DFT results

Zn2SeTe in Pmn2_1, No. 31; SCAN (remark: doubtful: it includes the strain energy of another functional's geometry); formation energy from the elements: -0.6 eV per atom
ZrTiTa2W2 in Pmma, No. 51, 1 + 1 superlattice; PET-OMAD-S (machine-learned potential); formation energy from the elements: 0.2 eV per atom
calcite-type ScBO3 in R-3c; PBEsol; formation energy from the elements: -3.1 eV per atom
WReSe4 in P-6m2, No. 187; PBE+D3(BJ); formation energy from the elements: -0.3 eV per atom
BaNi2As2 in C2/m, No. 12; PBEsol; formation energy from the elements: -0.7 eV per atom
Mg2STe in R3m, No. 160; SevenNet-0 (machine-learned potential); formation energy from the elements: -1.1 eV per atom
HgZnSiSe2S2 in P-4, 2 + 2 superlattice; PET-OMAD-S (machine-learned potential); formation energy from the elements: -0.5 eV per atom
M'-YTaO4 in P2/c; PBEsol; formation energy from the elements: -3.4 eV per atom [measured: formation enthalpy -2067 kJ/mol, or -3.571 eV/atom (M' monoclinic, powder, 298 K, oxide melt solution calorimetry with literature oxide enthalpies)]